First-principles data

According to ωB97X, Au4 H4 S3 Se1 in Cm (-0.8% biaxial strain in the (100) plane) has a theoretical smallest valence-to-conduction band gap at the same k-point of 6.472 eV. At the DD-r2SCANH level, zinc-blende MgSe in F-43m (+2.4% biaxial strain in the (111) plane, other dimensions held) shows a theoretical smallest valence-to-conduction band gap at the same k-point of 4.258 eV. Experiment gives unstrained MgSe (zinc blende, F-43m) a band gap of 4.05 eV (300 K). At the GW (G₀W₀@HSE06) level, Bi2 F8 Mg1 in C2/m shows a theoretical smallest valence-to-conduction band gap at the same k-point of 8.318 eV. At the DFT (r2SCAN) level, InGa3As4 in Pmm2 (-1% biaxial strain in the (010) plane) shows a theoretical smallest valence-to-conduction band gap at the same k-point of 0.615 eV. As measured, In0.25Ga0.75As (alloy, F-43m) has a band gap of 1.18 eV (film, strained on GaAs, optical measurement). According to M08-SO, AlGa2NAs2 in Imm2 (+1.5% uniaxial strain along [100]) has a theoretical smallest valence-to-conduction band gap at the same k-point of 2.659 eV. According to DFT (PBEsol), Ca1 Sr1 Te2 in R-3m has a theoretical smallest valence-to-conduction band gap at the same k-point of 2.345 eV. According to hybrid DFT (HSE06), Pb3CdTe4 in Pmmm (+1% biaxial strain in the (001) plane) (remark: doubtful: the gap is so narrow that the bands may be crossed or inverted) has a theoretical smallest valence-to-conduction band gap at the same k-point of 1.092 eV. According to HSE06+D3(BJ), S4 Se6 Sn3 Ti2 in P3m1 (on the lattice of Hf2Sn3S4Se6) has a theoretical smallest valence-to-conduction band gap at the same k-point of 0.483 eV. At the hybrid DFT (HSE06) level, Ga1 In1 O4 Zn1 in R3m (+1% uniaxial strain along [0001]) shows a theoretical smallest valence-to-conduction band gap at the same k-point of 2.967 eV. As measured, unstrained Ga1 In1 O4 Zn1 (R-3m) has a band gap of 3.27 eV (powder, optical gap). At the DFT (PBEsol) level, CaCdZn2S4 in Amm2 (-0.75% uniaxial strain along [100]) shows a theoretical smallest valence-to-conduction band gap at the same k-point of 1.636 eV. According to hybrid DFT (HSE06), dolomite CaMgC2O6 in R-3 (+1.5% uniaxial strain along [0001], other dimensions held) has a theoretical smallest valence-to-conduction band gap at the same k-point of 7.610 eV. At the hybrid DFT (HSE06) level, N3 Rb1 in P4/mmm (on the lattice of CsN3) shows a theoretical smallest valence-to-conduction band gap at the same k-point of 4.884 eV. At the B3LYP level, kesterite MgCu2SnSe4 (+3% shear strain between [110] and [001]) shows a theoretical smallest valence-to-conduction band gap at the same k-point of 1.207 eV. According to DD-r2SCANH, F in C2/m (at 4.5 GPa) has a theoretical smallest valence-to-conduction band gap at the same k-point of 10.12 eV. At the hybrid DFT (HSE06) level, AlGa3TiO8 in Cm (at 5 GPa) shows a theoretical smallest valence-to-conduction band gap at the same k-point of 4.390 eV. At the mBJ level, La1 O3 Sc1 in Imma shows a theoretical smallest valence-to-conduction band gap at the same k-point of 4.526 eV. Experiment gives La1 O3 Sc1 (Pnma) a band gap of 6.0 eV (onset of optical conductivity).